Simulation summary

[PET-OMAD-S (machine-learned potential)] cubic double perovskite Ba2YNbO6, shear strain of +1.8% between the [110] and [001] directions (remark: without LO-TO splitting): top zone-centre optical mode = 788 cm^-1 [experiment: unstrained Ba2YNbO6 (Fm-3m): highest zone-centre phonon = 806 cm⁻¹ (powder, Raman)]
[r2SCAN] ordered Sn0.5Ge0.5O2 in Cmmm, +2.4% axial strain in the [010] direction (remark: without LO-TO splitting): top zone-centre optical mode = 785 cm^-1
[Vashishta (force field)] SiO2 in P6222, -0.5% uniaxial strain along [0001] (remark: without LO-TO splitting): top zone-centre optical mode = 595 cm^-1 [experiment: unstrained SiO2 (rutile (stishovite), P42/mnm): highest zone-centre phonon = 967 cm⁻¹ (Raman scattering)]
[PET-OMAD-S (machine-learned potential)] CsCl-type LaHg in Pm-3m (remark: without LO-TO splitting): top zone-centre optical mode = 80 cm^-1
[EAM (force field)] FeCo2Ni in P4/mmm (remark: without LO-TO splitting): top zone-centre optical mode = 310 cm^-1
[SevenNet-l3i5 (machine-learned potential)] SbAs in R3m, shear strain of +3% between the [11-20] and [0001] directions (remark: without LO-TO splitting): top zone-centre optical mode = 191 cm^-1
[PBEsol] InBP2 in P3m1 (remark: without LO-TO splitting): top zone-centre optical mode = 699 cm^-1
[PBEsol] TaZrSi2 in R-3m, (0001) biaxial strain, ε = -1% (remark: without LO-TO splitting): top zone-centre optical mode = 380 cm^-1
[PBE+D3(BJ)] In4TeSe2S in P3m1 (remark: without LO-TO splitting): top zone-centre optical mode = 246 cm^-1
[PET-OMat-S (machine-learned potential)] RhPb in P63/mmc (remark: without LO-TO splitting): top zone-centre optical mode = 162 cm^-1
[PBEsol] ordered In0.5Sc0.5N in P-4m2, under biaxial strain of +1% in the (001) plane, other dimensions fixed (remark: without LO-TO splitting): top zone-centre optical mode = 571 cm^-1
[SevenNet-l3i5 (machine-learned potential)] Pb2ZrNbO6 in P4mm (remark: without LO-TO splitting): top zone-centre optical mode = 633 cm^-1
[GFN1-xTB (tight binding)] rutile (TiO2), (001) biaxial strain, ε = -0.5% (remark: without LO-TO splitting): top zone-centre optical mode = 679 cm^-1 [experiment: unstrained TiO2 (rutile, P42/mnm): highest zone-centre phonon = 826 cm⁻¹ (B2g, highest Raman-active mode)]
[PET-OMat-S (machine-learned potential)] hcp Re in P63/mmc, -0.8% uniaxial strain along [1-100] (remark: without LO-TO splitting): top zone-centre optical mode = 110 cm^-1
[PBE+D3] zinc-blende InAs in F-43m, +2% biaxial strain in the (001) plane, other dimensions held (remark: without LO-TO splitting): top zone-centre optical mode = 195 cm^-1 [experiment: unstrained InAs (F-43m): highest zone-centre phonon = 214.8 cm⁻¹]
[non-SCC DFTB (tight binding)] rocksalt SiC in Fm-3m, under biaxial strain of +3% in the (001) plane, other dimensions fixed (remark: without LO-TO splitting): top zone-centre optical mode = 909 cm^-1 [experiment: unstrained SiC (3C (zinc blende), F-43m): highest zone-centre phonon = 797.5 cm⁻¹ (292 K, FTIR reflectance)]